crystal  symmetry  case  functional  remark  result  measured
YTa7O19 (yttrium heptatantalate)  #188  +1% isotropic strain within the (0001) plane  CAM-B3LYP  -  calculated Eg^dir 7.891 eV  -
CsCoC4O4  #82  -  HSE  -  calculated Eg 5.04 eV  -
monteponite (cadmium monoxide)  -  under uniaxial strain of +2.25% in the [001] direction, other dimensions fixed  DFT-LDA  -  lowest zone-centre optic mode frequency (negative when imaginary) 204.9 1/cm  -
Ag2AsOF5  #44  +2% isotropic strain within the (001) plane  HSE  -  maximum distance from F to its first-shell neighbors 1.816 Å; lattice strain Δd/d0 of the (001) planes -1.728 %  -
Ca2AuP  #160  -  HSE  -  calculated Eg 0.86 eV  -
Cs2FeSe2  #72  -  HISS  doubtful  CBM effective mass 0.44 m₀  -
In3Al2AsSb4  #44  -  r²SCAN  -  V/N 31.4 Å^3/atom  -
NbPt3  I4/mmm  +2.4% biaxial strain in the (001) plane, other dimensions held  AM05  -  ⟨vF⟩ 4.269 10⁵ m/s  -
FeCoPdNi  #10  -  GGA-PBEsol  -  shortest Ni–neighbor distance in the first coordination shell 2.535 Å; maximum distance from Ni to its first-shell neighbors 2.611 Å  -
NpTe2  #129  -  HISS  -  largest single-site spin moment (m_max) 3.872 Bohr magnetons  -
UMn2Ge2  I4/mmm  +1.2% biaxial strain in the (001) plane  HSE  -  net magnetic moment μ 2.20 μ_B/atom  UMn2Ge2 (I4/mmm): net moment = 1.2 μB/atom (roughly, at a low temperature, by pulsed-field magnetisation, on a single crystal)
CsHg2GaTe4  #23  in the unit cell of CsHg2InTe4  PET-OMat-S (machine-learned potential)  -  K0 7 GPa  -
FePtCu2  #119  -  GGA-PBEsol  -  second-order elastic constant C33 259.6 GPa; second-order elastic constant C44 96.22 GPa; Voigt-Reuss-Hill Poisson ratio ν_VRH 0.350; longitudinal wave velocity of the polycrystalline aggregate 4.775 km s⁻¹; aggregate shear-wave velocity VS 2.295 km s⁻¹; Debye temperature ΘD from the average sound velocity 331.6 K  -
3R graphite (carbon)  -  -  r²SCAN+rVV10  -  V/N 8.7 Å^3/atom  volume = 8.74 Å³/atom (diffraction)
CuS2 (copper disulphide)  #166  -  r²SCAN+D3(BJ)  -  V/N 16.0 Å^3/atom  CuS2 (P21): volume = 15.46 Å³/atom (293 K, diffraction)
Pd3Pb  Pm-3m  -  r²SCAN  -  formation energy per atom -0.32 eV/atom  formation enthalpy = -118 kJ/mol (give or take 0.032, by direct synthesis calorimetry)
Ti2Sn3S5Se5  #8  +1.5% isotropic strain within the (001) plane  rev-vdW-DF2  -  V/N 23.6 Å^3/atom  -
Ni3Ga  #139  -  HISS  -  calculated Eg 0.00 eV  Ni3Ga (Cu3Au type, Pm-3m): band gap = 0 eV (a metal, no gap)
Ta2RuCo3Ni2  Cmmm  -  vdW-DF-cx  -  density of states within about 0.2 eV of the Fermi energy 0.776 states/eV per atom; spin polarization near EF -25.06 %; largest single-site spin moment (m_max) 0.657 Bohr magnetons  -
HfZrTi2Fe2Ru2  #115  -  r²SCAN  -  density of states within about 0.2 eV of the Fermi energy 0.226 states/eV per atom; polycrystalline shear modulus in the Voigt-Reuss-Hill approximation 96.87 GPa; Young's modulus (Voigt–Reuss–Hill average) 249.8 GPa; second-order elastic constant C11 319.6 GPa; second-order elastic constant C12 168.8 GPa; second-order elastic constant C13 104.6 GPa  -
Zr3TaCr8  #160  -  GGA-PBEsol  -  V/N 14.3 Å^3/atom  -
Al9In3N2  #164  -  PET-MAD-S 1.6 (machine-learned potential)  -  V/N 17.3 Å^3/atom  -
Pb4SSe2Te  #69  -  GFN1-xTB (tight binding)  -  V/N 26.5 Å^3/atom  -
Pb2SnO4  I4/mmm  at 12 GPa  M06-HF  -  calculated Eg^dir 9.280 eV  -
MoTa2Nb4  C2/m  at 3 GPa  r²SCAN  -  density of states within about 0.2 eV of the Fermi energy 1.081 states/eV per atom  -
TaPd7  #139  -  rSCAN  -  density of states within about 0.2 eV of the Fermi energy 0.399 states/eV per atom  -
AuScSe2  P3m1  -  GGA-PBEsol  -  formation energy per atom -0.92 eV/atom  -
Cu2ZnGeS4 (CZGeS)  #40  -  GGA-PBEsol  -  V/N 18.2 Å^3/atom  -
FeBiO4  #88  under 6 GPa  r²SCAN  -  cell parameter a 5.049 Å; unit-cell parameter c 10.96 Å; theoretical density 7.813 g/cm³; average distance from each atom to its closest neighbor 1.832 Å  -
Fe3Zn  #139  -  optPBE-vdW  -  calculated Eg 0.00 eV  -
HfNi4Zn2Ge  P4/mmm  -  DFT-LDA  -  density of states within about 0.2 eV of the Fermi energy 0.596 states/eV per atom  -
ScCu4As2  #136  in the unit cell of ScCu4P2  r²SCAN  -  density of states within about 0.4 eV of the Fermi energy 0.282 states/eV per atom  -